DFT results

Calculations on Gd substituting for La (next to 4 Al and 7 Ga) in La3Ga3Al [P-1] (1 of 12 replaced) with DFT (PBEsol) yield a lattice parameter a of 4.586 Å, a unit-cell parameter b of 5.929 Å, a unit-cell edge length c of 13.72 Å, a ⟨d_NN⟩ (dopant site, 11-fold coordination) of 3.196 Å and a relative change in mean atomic volume of -1.164 %.

Calculations on MgY4AuZn2 [R-3m] with DFT (r2SCAN) yield a lattice parameter a of 5.123 Å and a unit-cell edge length c of 25.14 Å.

Calculations on As substituting for Ge in SnCoGe [F-43m] (1 of 8 replaced) with DFT (r2SCAN) yield a lattice parameter a of 5.895 Å, a ⟨d_NN⟩ (dopant site, 4-fold coordination) of 2.532 Å and a relative change in mean atomic volume of 0.231 %.

Calculations on Pt3Al [P4/mbm] with DFT (PBEsol) yield a lattice parameter a of 5.452 Å, a unit-cell edge length c of 7.832 Å, a density of 17.47 g/cc, an average nearest-neighbor distance ⟨d_NN⟩ of 2.608 Å and an avg. distance from Pt to its 12 NNs of 2.755 Å. Experiment gives it a = 5.465, c = 7.804 Å (GaPt3 type, powder XRD with LaB6 standard). Experiment gives Pt3Al (phase not stated) a density of 17.453 g/cm³ (X-ray).

With DFT (r2SCAN), we obtain for Si substituting for O (site 1 of 3) in gamma-Ti3O5 (1 of 20 replaced) a lattice parameter a of 10.04 Å, a unit-cell parameter b of 5.176 Å, a unit-cell edge length c of 7.384 Å, a ⟨d_NN⟩ (dopant site, 4-fold coordination) of 2.378 Å and a relative change in mean atomic volume of 4.376 %.

Calculations on Sb substituting for Al (site 1 of 2) in D022 NbAl3 (1 of 27 replaced) with DFT (r2SCAN) yield a lattice parameter a of 3.851 Å, a unit-cell edge length c of 8.621 Å, a ⟨d_NN⟩ (dopant site, 12-fold coordination) of 2.880 Å and a relative change in mean atomic volume of 1.394 %.

Calculations on Ge substituting for Ga in BaMnGa3 [P4/mmm] (1 in 18) with DFT (r2SCAN) (remark: doubtful: the k-mesh, or the interpolation on it, may be too coarse) yield a lattice parameter a of 4.823 Å and a unit-cell edge length c of 4.805 Å.

With DFT (r2SCAN), we obtain for Bi [P63/mmc] a lattice parameter a of 5.406 Å and a unit-cell edge length c of 7.114 Å.

Calculations on Ti3Co4Ge4 [Immm] with DFT (r2SCAN) yield a lattice parameter a of 3.686 Å, a unit-cell parameter b of 6.498 Å, a unit-cell edge length c of 12.39 Å, a density of 7.494 g/cc, an average nearest-neighbor distance ⟨d_NN⟩ of 2.399 Å and an avg. distance from Ti to its 6 NNs of 2.707 Å.

Calculations on Si4C3Ge [Pmc21] with hybrid DFT (HSE06) yield a lattice parameter a of 6.601 Å, a unit-cell parameter b of 5.631 Å, a unit-cell edge length c of 5.340 Å, a density of 3.697 g/cc, an average nearest-neighbor distance ⟨d_NN⟩ of 1.958 Å and a shortest interatomic distance d_min of 1.898 Å.

Calculations on MgTa2Pd9 [P4/mmm] with DFT (r2SCAN) yield a lattice parameter a of 3.930 Å and a unit-cell edge length c of 11.81 Å.

Calculations on SrLa2Bi9 [P4/mmm] with DFT (r2SCAN) yield a lattice parameter a of 4.900 Å and a unit-cell edge length c of 15.87 Å.

Calculations on Te substituting for As (site 2 of 4) in In6NPAs4 [Pm] (1 of 8 replaced) with DFT (r2SCAN) yield a lattice parameter a of 5.873 Å, a unit-cell parameter b of 4.204 Å, a unit-cell edge length c of 12.72 Å, a ⟨d_NN⟩ (dopant site, 4-fold coordination) of 2.892 Å and a relative change in mean atomic volume of 2.813 %.

Calculations on AuSnAs [P1] with DFT (r2SCAN) yield a lattice parameter a of 5.102 Å, a unit-cell parameter b of 5.102 Å and a unit-cell edge length c of 6.645 Å.

Calculations on Sb substituting for W in WCrO4 [Cmmm] (1 of 4 replaced) with DFT (r2SCAN) (remark: not the ground state) yield a lattice parameter a of 6.428 Å, a unit-cell parameter b of 6.644 Å, a unit-cell edge length c of 2.982 Å, a ⟨d_NN⟩ (dopant site, 6-fold coordination) of 1.995 Å and a relative change in mean atomic volume of 1.033 %.

With DFT (r2SCAN), we obtain for palladinite (PdO) a lattice parameter a of 3.053 Å and a unit-cell edge length c of 5.367 Å. In experiments on it, a = 3.046, c = 5.339 Å.